Calculated properties

RPBE predicts that tetragonal RuCo₂Pt₃Ni₂ (#99) has a volume of 13.4 Å³/atom.
PET-OMAD-S (machine-learned potential) gives monoclinic TaWGe₂Si₂ (#8) a volume of 14.6 Å³/atom.
DFT-PBEsol predicts that cubic Cd₄SeS₃ (#215) has a volume of 25.6 Å³/atom.
PBE+D3(BJ) gives CdSn5O6 (Cm) (-0.75% uniaxial strain along [100]) a volume of 17.3 Å³/atom.
PET-MAD-S 1.6 (machine-learned potential) predicts that orthorhombic tridymite (silicon(IV) oxide) (#20) (uniaxially strained by +1.5% along [100]) has a volume of 15.1 Å³/atom. Measurements on unstrained SiO2 (C2221) find a volume of 15.08 Å³/atom (diffraction).
DFT-PBEsol gives tetragonal Sr₂TiSnO₆ (#87) a volume of 12.5 Å³/atom.
DFT (LDA) predicts that zinc-blende GaP (F-43m) (-2% uniaxial strain along [110]) has a volume of 19.7 Å³/atom. When unstrained GaP (F-43m) is measured, the volume is 20.24 Å³/atom (diffraction).
MACE-MPA-0 (machine-learned potential) predicts that trigonal Ta₃Nb₃C₂As₄ (#164) has a volume of 15.5 Å³/atom.
PET-OMat-S (machine-learned potential) gives orthorhombic Pt₃Ag (#65) (uniaxially strained by -1.5% along [001]) a volume of 15.9 Å³/atom. As measured, unstrained Pt3Ag (Pm-3m) has a volume of 14.83 Å³/atom (diffraction).
PET-OMat-S (machine-learned potential) gives monoclinic Pd₃Ni₃GeSi₂ (#6) (uniaxially strained by +3% along [100]) a volume of 13.3 Å³/atom.
PET-MAD-S 1.6 (machine-learned potential) gives chalcopyrite magnesium silicon nitride (#122) (uniaxially strained by -0.75% along [110]) a volume of 10.5 Å³/atom.
WC gives rock-salt scandium monoselenide (uniaxially strained by +0.8% along [111]) a volume of 20.1 Å³/atom. Experimentally, unstrained ScSe (Fm-3m) has a volume of 20.09 Å³/atom (diffraction).
DFT (r2SCAN) predicts that γ-titanium monohydride (#131) has a volume of 9.9 Å³/atom.
DFT (r2SCAN) gives O3-potassium chromium disulfide ((0001) plane strained biaxially by -2.4%) a volume of 19.7 Å³/atom. Experiment gives unstrained KCrS2 (R-3m) a volume of 19.99 Å³/atom (diffraction).
DFT-PBE predicts that HfTi3N4 (Pm-3m) has a volume of 10.3 Å³/atom.
DFT-PBEsol gives rhombohedral Sc₂Y₂AlN₅ (#160) a volume of 11.8 Å³/atom.
DFT-PBE predicts that trigonal TaSiC₂ (#156) has a volume of 12.4 Å³/atom.
DFT (r2SCAN) predicts that hexagonal Ti₄CoAlN₂ (#187) (3 GPa) has a volume of 12.1 Å³/atom.
EAM (force field) gives Co4Al3Fe (Im-3m) a volume of 12.5 Å³/atom.
PET-MAD-S 1.6 (machine-learned potential) predicts that trigonal Ga₃SbAs₂ (#156) has a volume of 24.8 Å³/atom.
DFT-PBE gives cubic TiRu₂Ag (#225) a volume of 15.1 Å³/atom.
Stillinger-Weber (force field) gives tetragonal Cd₂SSe (#115) a volume of 26.2 Å³/atom.
GFN1-xTB (tight binding) predicts that trigonal In₄Ga₃AlN₈ (#156) ((112̄0) plane strained biaxially by -0.5%) has a volume of 14.9 Å³/atom.
rigid-ion Morse (force field) gives tetragonal Ba₃Ti₂SnO₉ (#123) (4 GPa) a volume of 12.9 Å³/atom.
DFT-PBE predicts that monoclinic CoPdSi₂ (#4) has a volume of 12.6 Å³/atom.
CHGNet 0.3.0 (machine-learned potential) gives trigonal YSc₂N₃ (#164) ((101̄0) plane strained biaxially by +1%) a volume of 12.8 Å³/atom.
SevenNet-0 (machine-learned potential) gives K5AuCSe (R3m) a volume of 41.7 Å³/atom.
PET-OMAD-S (machine-learned potential) gives Ta₃AlC₂ MAX phase ((0001) plane strained biaxially by +1%) a volume of 13.2 Å³/atom. Measurements on unstrained Ta3AlC2 (P63/mmc) find a volume of 13.32 Å³/atom (293 K, diffraction).
PET-OMat-S (machine-learned potential) predicts that trigonal InGaAs₂ (#156) has a volume of 26.8 Å³/atom.
MACE-MPA-0 (machine-learned potential) predicts that orthorhombic TaMoO₄ (#65) has a volume of 12.5 Å³/atom.
PET-MAD-S 1.6 (machine-learned potential) gives monoclinic WO3 (P21/c) a volume of 13.6 Å³/atom. As measured, it has a volume of 13.24 Å³/atom (diffraction).
PET-OMat-S (machine-learned potential) gives BiFeO3 (R3m) a volume of 13.5 Å³/atom. Experimentally, BiFeO3 (R3c) has a volume of 12.47 Å³/atom (295 K, diffraction).